normal spinel Al₂MgO₄, +2% [110] uniaxial strain by rigid-ion Morse (force field) => volume 9.5 Å³ per atom; vs measured: unstrained Al2MgO4 (Fd-3m): volume 9.87 Å³/atom (diffraction)